Within LDA (VWN), FeHgPt$_2$ (P4/mmm, no. 123) is found to have a N(E) within ~0.2 eV of E$_F$ of 0.657 states/eV per atom, an average band velocity magnitude at E$_F$ of 4.414 10⁵ m/s, a DOS spin polarization near E$_F$ of -56.41 % and a largest on-site spin moment of 2.991 μ_B.
Within HSE06, AuNb$_2$Pt (P4/mmm, no. 123) (remark: without LO-TO splitting) is found to have a top zone-centre optical mode of 230 1/cm.
Within r2SCAN, γ′-tetracobalt nitride (biaxial ε$_∥$ = +1.5%, (111) plane) is found to have a total magnetic moment per atom of 1.35 μB per atom.
BaCuS$_3$Y (Cmcm, no. 63) (+3.38% [001]/[010] shear strain) was studied in MACE-MPA-0 (machine-learned potential), where its E(ε) − E(0) equals 0.315 meV per atom and its tangential stress equals 0.151 GPa.
Within r2SCAN+D3(BJ), 2H-tungsten diselenide (remark: without LO-TO splitting) is found to have a top zone-centre optical mode of 311 1/cm. When it is measured, the highest zone-centre phonon is 310 cm⁻¹ (resonant Raman scattering).
cubic KTO (+2.4% [110]/[001] shear strain) was studied in HSE06+BSE, where its refractive index at 589 nm including excitonic effects equals 2.374. In experiments on unstrained KTaO3 (Pm-3m), the refractive index is 2.152 (single crystal, refractive index at 1539 nm).
Within LDA, ZrP (zirconium monophosphide) (R3m, no. 160) is found to have a N(E) within ~0.2 eV of E$_F$ of 0.245 states/eV per atom, an average band velocity magnitude at E$_F$ of 3.544 10⁵ m/s, a direction-averaged ω$_p$ of 2.040 eV, a free-carrier plasma energy in the ab plane of 2.266 eV, a Drude plasma frequency for light polarized along c of 1.488 eV and a ρ × λ (directional average) of 44.02 10⁻¹⁶ Ω m².
Sr2SiGeO6 (Fm-3m) was studied in PBEsol, where its static k value equals 20.5.
In$_2$N$_5$Sc$_2$Y (C2/m, no. 12) was studied in r2SCAN, where its direction-averaged hole mass m$_h$ (harmonic mean) equals 0.668 m_e, its isotropic shear modulus μ (Hill approximation) equals 113.3 GPa, its VRH Young's modulus equals 283.0 GPa, its Poisson's ratio from the Hill-averaged bulk and shear moduli equals 0.249 and its longitudinal sound velocity v$_l$ (polycrystalline) equals 7.328 km s⁻¹.
Within PBE0, BrCd$_2$ClF$_4$Rb$_2$ (I4mm, no. 107) (under 2 GPa pressure) is found to have a calculated lowest direct band-gap energy E$_{dir}$ of 5.090 eV.
AgEuFSe (P4/nmm, no. 129) (uniaxial [110] strain of +1%) was studied in HSE06 (remark: without LO-TO splitting), where its top zone-centre optical mode equals 275 1/cm.
Ba2CdO3 (C2/c) (on the lattice of Ba2ZnO3) was studied in PBEsol, where its static k value equals 18.8.